Calculations on Yb3O4Br (Cmcm, #63) with r2SCAN meta-GGA yield an Yb-site μ_spin magnitude (incl. SOC) of 0.85 μB and a net spin magnetic moment including spin–orbit interaction of 2.74 μB per formula unit. With r²SCAN shifted to the HSE06 gap, we obtain for YAgSe2 (P-421m) a RI (long-wavelength limit) of 2.73, an electronic part of the relative permittivity (ε_el) of 7.44, a n(589 nm) of 3.04, a zero-frequency electronic birefringence Δn(0) of 0.084, a refractive-index anisotropy at 589 nm of 0.059 and an energy at which direct absorption first reaches 1 per micrometre of 2.36 eV. Calculations on Au7Sb3 (Immm) with r2SCAN meta-GGA yield an average net Bader charge per Au atom of -0.29 e and an average net Bader charge per Sb atom of 0.68 e. Calculations on MoP2O7 (P21/c) with r²SCAN+U yield an atomic volume of 13.6 Å^3/atom. When MoP2O7 (Pa-3) is measured, the volume is 12.53 Å³/atom (diffraction).